| formula | space group | case | experiment | functional | remark | theoretical band gap [eV] |
|---|---|---|---|---|---|---|
| ZnInAlO₄ | Imma | - | - | SCAN0 | - | 4.92 |
| K2PbSe2O8 | R-3m | -1.6% biaxial strain in the (11-20) plane | - | HSE06 | - | 5.25 |
| iron trigallide | P4₂/mnm | - | - | HSE06 | - | 0.92 |
| In₂NiCu | P4/mmm | lattice fixed to that of Mg₂NiCu | - | HSEsol | - | 0.00 |
| YCo₂Ni₂Sn | Cmmm | - | - | PBEsol | - | 0.00 |
| NdTeSe₂O | P4/nmm | - | - | HSE06 | - | 0.00 |
| Sc₃Ru₂Pt | P4/mmm | - | - | LDA | - | 0.00 |
| IrCuAl₂ | P6₃mc | - | - | HSE12s | - | 0.00 |
| Zr₂Pt₂GaSb | I4̄2d | - | - | r2SCAN | - | 1.21 |
| PdP2 | C2/c | -2.4% uniaxial strain along [001] | unstrained PdP2 (C2/c): band gap 0.65 eV | evGW0@r2SCAN | - | 0.60 |
| ZnGa2GeN4 | Pm | - | ZnGa2GeN4 (alloy, P63mc): band gap 3.02 eV | LMBJ | - | 1.95 |
| Ga2GeSe | I-42d | - | - | revM06 | - | 2.53 |
| BeZnSe2 | Pmc21 | - | - | r2SCAN+rVV10 | - | 2.94 |
| Rb₂KTcO₄ | I4̄ | - | - | revPBE0 | - | 2.91 |
| NaCaLuH₆ | P6̄ | - | - | LDA | - | 2.88 |
| K₂SnCl₂I₄ | C2/m | - | - | HSE06 | - | 1.73 |
| LaTaSi₃ | P6₃/mmc | - | - | TPSS | - | 0.00 |
| monoclinic Cu₂SiS₃ | Cc | - | band gap 2.56 eV (powder) | HSE06 | - | 2.47 |
| NaIn₂GaI₄ | P2/m | ε_[001] = +0.75%, uniaxial | - | PBEsol | - | 1.01 |
| ordered Sc₀.₇₅In₀.₂₅N | Pmmm | +1.2% isotropic strain within the (010) plane | - | SCAN+rVV10 | - | 1.06 |
| Pd₄InGaAl₄ | C2/m | ε_[001] = -1%, uniaxial | - | optB86b-vdW | - | 0.00 |
| Ta4Ti2C3 | P3m1 | - | - | HSE06 | - | 0.00 |
| TlTeS | P1 | +1.5% isotropic strain within the (001) plane | - | PBEsol | - | 0.42 |
| Fe₆AlGe | P4/mmm | - | - | HISS | doubtful: it relaxed to a cell whose proportions differ from the given one's by over 8% | 0.00 |
| CaZrNb₂B₈ | Immm | - | - | HSE06 | - | 0.00 |
| LaRh₂Pt₃ | Cmmm | - | - | r2SCAN+SOC | - | 0.00 |
| LiBaScSb₂ | I4̄m2 | - | - | PBEsol | doubtful: the gap is so narrow that the bands may be crossed or inverted | 0.09 |
| BaMgAu₂Zn | I4̄m2 | - | - | r2SCAN | - | 0.00 |
| Mg₂CdIr₉ | Imm2 | - | - | HSE06 | - | 0.00 |
| chalcopyrite-type zinc silicon phosphide | - | - | band gap 2.13 eV (77 K, pseudodirect, possibly indirect or defect-related; E perpendicular to c, absorption) | HSE06 | - | 1.99 |
| Ba₂TiPtO₆ | Fm3̄m | - | - | DD-r2SCANH+SOC | - | 2.41 |
| Y₂AlInO₆ | Cm | -2% isotropic strain within the (100) plane | - | PBEsol | - | 2.89 |